{"compound": "PbCaSr2Te4", "space_group": "No. 10", "system": "under uniaxial strain of +1% in the [001] direction", "method": "evGW0@r2SCAN", "calculated Eg [eV]": 3.0}
{"compound": "CoRuVSi3", "space_group": "No. 160", "system": "(0001) plane strained biaxially by -2%", "method": "DFT (PBEsol)", "softest optical mode frequency at q = 0 (negative if unstable) [cm^-1]": 162.9}
{"compound": "Al4NP3", "space_group": "No. 115", "method": "DFT (PBEsol)", "remark": "doubtful", "static dielectric constant ε0": 12}
{"compound": "MoWNb", "space_group": "No. 156", "method": "DFT (PBEsol)", "mean atomic volume [Å^3/atom]": 16}
{"compound": "NiPt7", "space_group": "No. 225", "system": "(001) plane strained biaxially by -1%", "method": "r2SCAN meta-GGA", "D_calc [g/cm³]": 20.05, "average nearest-neighbor distance [angstrom]": 2.732, "d_min(Ni–first shell) [angstrom]": 2.732, "longest Ni bond length in the first coordination shell [angstrom]": 2.763, "ε⊥ (normal to the (001) plane) [%]": 1.258}
{"compound": "HgV2O6", "space_group": "C2/m", "method": "HSE06 hybrid DFT", "remark": "without LO-TO splitting", "highest phonon wavenumber at q = 0 (without LO–TO splitting) [cm^-1]": 1045}
{"compound": "Zn2MgSe3", "space_group": "No. 156", "method": "DFT-LDA", "bulk modulus [GPa]": 64}
{"compound": "HgNa2SiSe4", "space_group": "No. 121", "method": "r2SCAN+D3(BJ)-ATM", "ΔEf [eV per atom]": -0.8}
{"compound": "Cs2H2SSe", "space_group": "No. 6", "method": "DFT (PBEsol)", "average electron effective mass [mₑ]": 0.37}
{"compound": "BiSbTe3", "space_group": "No. 10", "system": "at p = 1 GPa", "method": "SCAN+rVV10", "mean atomic volume [Å^3/atom]": 32}
{"compound": "AuAgZr10", "space_group": "No. 12", "method": "HSE06 hybrid DFT", "mean atomic volume [Å^3/atom]": 22}
{"compound": "rock-salt ZrN", "space_group": "Fm-3m", "method": "r2SCAN meta-GGA", "λ": 0.840, "electronic mean free path at T = 300 K [nm]": 4.779, "measured": "electron–phonon coupling constant 0.627 (by McMillan's formula from the critical temperature)"}
{"compound": "TaCa2KO5", "space_group": "No. 71", "method": "CAM-B3LYP", "softest optical mode frequency at q = 0 (negative if unstable) [cm^-1]": 94.96}
{"compound": "MnOsAl", "space_group": "P4/nmm", "system": "+1% uniaxial strain along [100]", "method": "HSE06 hybrid DFT", "D(E) averaged from about 0.2 eV below to about 0.2 eV above EF [states/eV per atom]": 0.462, "ΔE vs. the undeformed cell [meV/atom]": 1.113, "applied uniaxial stress (σ > 0 for tension) [GPa]": 2.932}
{"compound": "B2 AuZn", "space_group": "Pm-3m", "method": "DFT-LDA", "D(E) averaged from about 0.2 eV below to about 0.2 eV above EF [states/eV per atom]": 0.228, "mean Fermi velocity ⟨vF⟩ [10⁵ m/s]": 15.37}
{"compound": "Be2ZnHgSe4", "space_group": "I-4", "method": "r2SCAN meta-GGA", "mean atomic volume [Å^3/atom]": 21}
{"compound": "Ga2Cu2SrBa", "space_group": "No. 164", "method": "r2SCAN meta-GGA", "D(E) averaged from about 0.2 eV below to about 0.2 eV above EF [states/eV per atom]": 0.908, "direction-averaged Drude plasma frequency [eV]": 4.724, "ħω_p,ab [eV]": 5.271, "directionally averaged resistivity–mean free path product [10⁻¹⁶ Ω m²]": 12.64, "ab-plane ρ × λ [10⁻¹⁶ Ω m²]": 10.92, "c-axis resistivity–mean free path product [10⁻¹⁶ Ω m²]": 18.46}
{"compound": "ZnPbTe2", "space_group": "No. 115", "method": "HSE06 hybrid DFT", "mean atomic volume [Å^3/atom]": 37}
{"compound": "CsKCd2As2", "space_group": "P-3m1", "method": "PET-OMat-S+D3(BJ) (machine-learned potential)", "GH [GPa]": 17.48, "Young's modulus E in the Hill approximation [GPa]": 43.06, "stiffness matrix element C11 [GPa]": 73.60, "stiffness matrix element C12 [GPa]": 27.58, "stiffness matrix element C13 [GPa]": 9.31, "stiffness matrix element C33 [GPa]": 30.91}
{"compound": "Y2CBr2", "space_group": "No. 166", "method": "r2SCAN+D3(BJ)", "softest optical mode frequency at q = 0 (negative if unstable) [cm^-1]": 79.54}
{"compound": "B7N4Sb3", "space_group": "No. 119", "method": "SCAN+rVV10", "mean atomic volume [Å^3/atom]": 11}
{"compound": "PtNi5B6", "space_group": "No. 8", "method": "r2SCAN+rVV10", "mean atomic volume [Å^3/atom]": 9}
{"compound": "V3Si2Ge4", "space_group": "No. 5", "method": "r2SCAN+rVV10", "remark": "doubtful: it includes the strain energy of another functional's geometry", "ΔEf [eV per atom]": -0.3}
{"compound": "CdLa2Si", "space_group": "No. 47", "method": "HSE06 hybrid DFT", "D(E) averaged from about 0.2 eV below to about 0.2 eV above EF [states/eV per atom]": 0.461}
{"compound": "ordered Al0.5In0.5Sc", "space_group": "No. 63", "method": "DFT (PBEsol)", "remark": "doubtful: this method may have relaxed the cell to another structure than the given one", "electrical resistivity at 300 K [μΩ·cm]": 27}
{"compound": "AgNi5", "space_group": "No. 123", "method": "DFT (PBEsol)", "transverse sound velocity vt of the polycrystalline aggregate [km/s]": 2.891, "θD^el [K]": 427.6}
{"compound": "BaSiF6", "space_group": "No. 166", "system": "+3% strain along [0001], no Poisson relaxation", "method": "DFT-LDA", "remark": "without LO-TO splitting", "highest phonon wavenumber at q = 0 (without LO–TO splitting) [cm^-1]": 720}
{"compound": "BiLi3S4", "space_group": "No. 121", "method": "evGW@r2SCAN", "calculated Eg [eV]": 3.1}
{"compound": "AgW7", "space_group": "No. 12", "method": "r2SCAN meta-GGA", "mean atomic volume [Å^3/atom]": 16}
{"compound": "Pt3C", "space_group": "No. 167", "method": "MACE-MPA-0 (machine-learned potential)", "stiffness matrix element C11 [GPa]": 218.3, "stiffness matrix element C12 [GPa]": 220.8, "stiffness matrix element C13 [GPa]": 211.3, "stiffness matrix element C33 [GPa]": 271.2, "stiffness matrix element C44 [GPa]": 71.19, "max. Γ phonon freq. (computed cell) [cm^-1]": 400.6}
{"compound": "BiHg3ClI2", "space_group": "No. 6", "method": "B3PW91", "mean atomic volume [Å^3/atom]": 41}
{"compound": "ordered HgSe0.25Te0.75", "space_group": "No. 160", "method": "DFT (PBEsol)", "ΔEf [eV per atom]": -0.2}